Simulation summary

GaInO3 (R3c) was studied in HSE06+BSE, where its refractive index at 589 nm with excitons equals 2.107. Within vdW-DF-cx, RbLiMgO2 (C2/m) (remark: doubtful) is found to have a hole mass (harmonic mean over directions) of 3.229 m_e. H5IrSr2 (I4mm) was studied in vdW-DF-C09, where its lowest optical phonon at the zone centre (negative if imaginary) equals 117.6 cm⁻¹. Within r2SCAN meta-GGA, Hf2Rh2AsP (P-4m2) is found to have a formation energy of -1.09 eV/atom. Within HSE06 hybrid DFT, CGe2Si2 (R3m) is found to have a formation energy of 0.44 eV/atom. Within PET-OMAD-S (machine-learned potential), Cu2In2S2Se3Zn (Cm) (remark: without LO-TO splitting) is found to have a highest zone-center phonon frequency of 323 cm-1. CdPbSe2 (Pmc21) was studied in DFT-LDA, where its calculated smallest direct gap equals 1.507 eV. Co7Ga (Fm-3m) was studied in DFT (PBEsol), where its elastic constant C44 equals 125.7 GPa, its largest spin moment on one atom equals 1.525 μB, its Poisson's ratio (Hill average) equals 0.330, its longitudinal speed of sound in a polycrystal equals 5.987 km/s, its transverse speed of sound in a polycrystal equals 3.013 km/s and its elastic Debye temperature equals 456.6 K. Nb3W2 (R-3m) was studied in HSE06 hybrid DFT, where its formation energy equals -0.05 eV/atom. AgLuSSe (R-3m) ((11-20)-plane biaxial strain: +1.5%) was studied in r2SCAN meta-GGA (remark: without LO-TO splitting), where its highest zone-center phonon frequency equals 302 cm-1. IrAgCu2 (Pmm2) was studied in DFT-LDA, where its formation energy equals 0.26 eV/atom. Within r2SCAN meta-GGA, BiLaO2S (I4mm) is found to have a hole mass (harmonic mean over directions) of 1.628 m_e. Within r2SCAN-L, GaIrRhZn (F-43m) is found to have a calculated band gap of 0.00 eV. Within HSE06 hybrid DFT, MoZr3 (Immm) is found to have a density of states within about 0.2 eV of the Fermi level of 0.703 states/eV per atom and a mean Fermi velocity of 4.505 10⁵ m/s. CaMgS2 (P4/mmm) was studied in DFT (PBEsol), where its formation energy equals -1.79 eV/atom. Within B3LYP, Cs3F2Cl (P-3m1) is found to have a calculated band gap of 6.55 eV. Within HSE06 hybrid DFT, MoPt2-type Ni2V ((001)-plane biaxial strain: -2.4%) is found to have a calculated band gap of 0.00 eV. CNb2Zn (P6_3/mmc) (+2% (10-10) biaxial strain, out-of-plane dimension fixed) was studied in PET-OMat-S (machine-learned potential) (remark: without LO-TO splitting), where its highest zone-center phonon frequency equals 634 cm-1. Ta3Te (Pm-3n) was studied in HSE06 hybrid DFT, where its density of states within about 0.2 eV of the Fermi level equals 0.417 states/eV per atom. wurtzite InAs (P63mc) was studied in SCAN0, where its calculated smallest direct gap equals 1.305 eV. In experiments on InAs (wurtzite, P63mc), the band gap is 0.48 eV (nanostructure, 10 K, polarized photocurrent spectroscopy). tetragonal thallium indium telluride (P = 1.5 GPa) was studied in PET-OMAD-S (machine-learned potential), where its volume equals 29.9 Å³/atom. As measured, TlInTe2 (I4/mcm) at ambient pressure has a volume of 32.28 Å³/atom (diffraction). Within r2SCAN meta-GGA, BO3SbSr3 (P6_3/mmc) (remark: without LO-TO splitting) is found to have a highest zone-center phonon frequency of 1230 cm-1. Within HSE12, AlAsGa4N4 (I-4m2) (P = 5 GPa) is found to have a volume of 12.5 Å³/atom. MnV3 (P4/mmm) was studied in r2SCAN meta-GGA, where its density of states within about 0.2 eV of the Fermi level equals 0.779 states/eV per atom and its mean Fermi velocity equals 4.645 10⁵ m/s.